DFT results

crystal	symmetry	system	functional	remark	static k value	expt.
ScCuSe2	I-42d	-	DFT-PBEsol	doubtful	11.7	-
delafossite copper aluminum oxide	R-3m	+3% biaxial strain in the (10-10) plane	DFT-PBEsol	-	10.0	unstrained CuAlO2 (R-3m): static permittivity 9.3 (single crystal, in the basal plane, infrared reflectance and fringe fit)
Al2SiSe	I-42d	-	DFT-PBEsol	doubtful	13.4	-
GaSc3O6	R-3	-	DFT-r2SCAN	-	13.9	-
RbTlS	P3m1	-	DFT-PBEsol	-	9.9	-
Al2Na2Po3Te	Fmm2	-	DFT-r2SCAN	-	20.2	-
Sr3CaS4	P4/mmm	-	DFT (LDA)	-	12.1	-
MgCa5Se6	Cm	-	DFT-PBEsol	-	6.6	-
Mg2CaS3	Immm	-	DFT-PBEsol	-	16.7	-
Zn3BeS4	P-43m	+1.6% uniaxial strain along [001], other dimensions held	DFT-r2SCAN	-	8.5	-
AgRbSi2	P4/mmm	-	DFT-r2SCAN	doubtful	6.0	-
Zn2Mg2S2SeTe	Pm	-	DFT-PBEsol	-	8.9	-
CaGeP2	I-42d	-	DFT-PBEsol	-	23.5	-
CdMg3S3Se	Cm	-	DFT-r2SCAN	-	7.0	-
Ca3SrO4	P-43m	-	DFT-PBEsol	-	7.2	-
InZnCsF6	P312	-	DFT-PBEsol	-	5.8	-